{"formula": "SiSn(010) surface", "sg": "Amm2", "case": "6.4 Å film, hydrogen-capped", "xc": "PBE", "ionization potential [eV]": 4.34}
{"formula": "FeCoPtNi(110) surface", "sg": "P4mm", "case": "7.3 Å film", "xc": "PBE", "net moment [μB per atom]": 1.45}
{"formula": "ScGaN2", "sg": "Pmmn", "case": "(010) surface, 4.5 Å film", "xc": "PBE", "surface energy [J/m²]": 0.81}
{"formula": "1T-SnSe2", "sg": "P-3m1", "case": "sheet, 3 layers", "xc": "PBEsol+D3", "electron affinity [eV]": 5.25, "experiment": "SnSe2 (P-3m1): electron affinity = 5.18 eV (n-type)"}
{"formula": "WGeSi(100) surface", "sg": "I4mm", "case": "8.2 Å film", "xc": "WC", "remark": "doubtful: it includes the strain energy of another functional's geometry", "surface energy [J/m²]": 2.52}
{"formula": "PdPtTe2", "sg": "P-3m1", "case": "N_i^{0}, 36-atom cell", "xc": "PBEsol", "density of states within about 0.4 eV of the Fermi level [states/eV per atom]": 0.521}
{"formula": "Zr2S2SeTe", "sg": "Pm", "case": "sheet, 1 layer", "xc": "r2SCAN+D3(BJ)-ATM", "energy of formation [eV per atom]": -1.53}
{"formula": "C1b MnPtSb", "case": "Vac_Mn^{0}, 24-atom cell, from the pure elements", "xc": "PBE", "defect formation energy [eV]": 0.79}
{"formula": "B2SbP", "sg": "P-4m2", "xc": "PBE+D4", "computed band gap [eV]": 0.62}
{"formula": "orthorhombic MnP", "sg": "Pnma", "case": "(001) surface, 11.7 Å film", "xc": "SevenNet-l3i5 (machine-learned potential)", "surface energy [J/m²]": 1.67}
{"formula": "Cd2PbBr6", "case": "2D slab", "xc": "HSE06@PBE", "ionization potential [eV]": 7.53}
{"formula": "SnGe4SeTe4", "sg": "Cm", "case": "Sn_i^{0}, 30-atom cell, from the pure elements", "xc": "rVV10", "defect formation energy [eV]": 1.99}
{"formula": "Ga2SeS", "sg": "C2/m", "case": "2D slab, 1 layer", "xc": "r2SCAN+D3(BJ)", "mean distance to the nearest neighbour [Å]": 2.366, "height between the outermost atoms [Å]": 4.823, "lattice constant a [Å]": 3.674, "lattice constant b [Å]": 6.355}
{"formula": "TiMoAl6", "sg": "C2/m", "xc": "AM05", "density of states within about 0.4 eV of the Fermi level [states/eV per atom]": 0.317}
{"formula": "PbSi5Ge6", "sg": "Cm", "xc": "PBEsol", "energy of formation [eV per atom]": 0.10}
{"formula": "Al4PSbAs2", "sg": "I-4", "case": "neutral As vacancy (site 2 of 2), 32-atom cell", "xc": "PBEsol+D3(BJ)", "remark": "doubtful", "net spin moment of the cell [μB]": 0.000, "largest spin moment on one atom [μB]": 0.000}
{"formula": "periclase (MgO)", "case": "(001) facet, 12.7 Å film", "xc": "r2SCAN", "ionization potential [eV]": 5.49, "experiment": "MgO (Fm-3m): ionisation energy = 6.7 eV (MIES)"}
{"formula": "TiTaC", "sg": "Imma", "xc": "PBE", "remark": "doubtful: it includes the strain energy of another functional's geometry", "energy of formation [eV per atom]": -0.63}
{"formula": "MgAu2SiS4", "sg": "Pmn21", "case": "2D slab, 1 layer", "xc": "HSE06@PBE", "remark": "doubtful: the step to a band edge, which was taken from another method's bands, may not hold here", "electron affinity [eV]": 3.05}
{"formula": "In2GaAl3N6(10-10) surface", "sg": "P31m", "case": "4.9 Å film", "xc": "PBE", "computed smallest direct gap [eV]": 0.744}
{"formula": "ZrTiO4", "sg": "Pmc21", "case": "P_O (next to 1 Ti and 2 Zr), 1 in 16", "xc": "RPBE", "remark": "doubtful", "computed widest gap near the Fermi level [eV]": 0.749, "experiment": "undoped ZrTiO4 (alloy, Pbcn): band gap = 3.65 eV (diffuse reflectance at room temperature)"}
{"formula": "MgZnO2", "sg": "R3m", "xc": "MACE-MPA-0 (machine-learned potential)", "energy of formation [eV per atom]": -2.16}
{"formula": "Ru4GeSi3", "sg": "R3", "case": "Sb_Si, 1 in 12", "xc": "MACE-MPA-0 (machine-learned potential)", "substitution energy [eV]": 1.75}
{"formula": "InGaSSe", "sg": "Cm", "case": "2D slab, 1 layer", "xc": "r2SCAN+D3(BJ)", "mean distance to the nearest neighbour [Å]": 2.444, "height between the outermost atoms [Å]": 5.171, "lattice constant a [Å]": 3.788, "lattice constant b [Å]": 19.75}
{"formula": "Y2Sc4AlGaN8", "sg": "P1", "xc": "PET-MAD-S 1.6 (machine-learned potential)", "transverse speed of sound in a polycrystal [km/s]": 4.883, "elastic Debye temperature [K]": 708.1}
{"formula": "monoclinic HfO2", "case": "P_O (3-fold site), 1 in 16", "xc": "optB86b-vdW", "net spin moment of the cell [μB]": 1, "largest spin moment on one atom [μB]": 0.308}
{"formula": "TaVO5", "sg": "P21/m", "case": "(010) surface, 9.3 Å film", "xc": "PBEsol", "surface energy [J/m²]": 0.73}
{"formula": "AlGa3As4(010) surface", "sg": "Cm", "case": "4.0 Å film", "xc": "LDA", "mean distance to the nearest neighbour [Å]": 2.382, "distance between the film's outermost nuclei [Å]": 2.477, "shortest distance between two atoms [Å]": 2.377}
{"formula": "Ge7Si", "sg": "P3m1", "case": "P_Si, 1 in 4", "xc": "LDA", "computed gap between filled and empty levels [eV]": 0.000}
{"formula": "NiGe", "case": "(100)-oriented slab, about 8 Å thick, with Si for the outermost Ge", "xc": "LDA", "remark": "doubtful", "density of states within about 0.2 eV of the Fermi level [states/eV per atom]": 0.582}
{"formula": "Ga2Al3P5", "sg": "Imm2", "case": "Ga_Al^{0} (site 2 of 2), 30-atom cell, from the pure elements", "xc": "PBE", "remark": "doubtful: it includes the strain energy of another functional's geometry", "defect formation energy [eV]": 0.41}
{"formula": "In2SeS", "sg": "P3m1", "xc": "optB88-vdW", "computed band gap [eV]": 0.26}